Compound & Space group & System & Functional & Remark & Bulk modulus [GPa] & lab value \\
\hline
tetragonal dicalcium silicate & I4/mmm, No. 139 & at a pressure of 16 GPa & PET-MAD-S 1.6 (machine-learned potential) & - & 239 & Ca2SiO4 (P21/c) at ambient pressure: bulk modulus 103 GPa (powder) \\
rhombohedral InSc2Se & R3m, No. 160 & - & PET-OMAD-S (machine-learned potential) & - & 72 & - \\
tetragonal CrIr9V2 & P4/mmm, No. 123 & - & DFT (r2SCAN) & - & 332 & - \\
tetragonal In2TiZn & P4/mmm, No. 123 & - & DFT (r2SCAN) & - & 94 & - \\
GeSi5C6 & P-4m2 & - & DFT (r2SCAN) & - & 221 & - \\
tetragonal Fe3Ni & P4/mmm, No. 123 & - & EAM (force field) & - & 159 & - \\
trigonal Cu3FrS2 & P-3m1, No. 164 & - & DFT (r2SCAN) & - & 23 & - \\
trigonal C2In2NbZr3 & P3m1, No. 156 & - & MACE-MPA-0 (machine-learned potential) & - & 137 & - \\
cubic Ag7Nb & Fm-3m, No. 225 & - & DFT-PBEsol & doubtful: the cells may be in different spin or electronic states, so their differences needn't come from the stated change & 127 & - \\
monoclinic BiCuPSr2 & P21/m, No. 11 & - & DFT-PBEsol & - & 37 & - \\
hexagonal GeSe2Ta & P63/mmc, No. 194 & - & DFT (r2SCAN) & - & 70 & - \\
trigonal Al2Co2Pb & P-3m1, No. 164 & - & PET-OMat-S (machine-learned potential) & - & 120 & - \\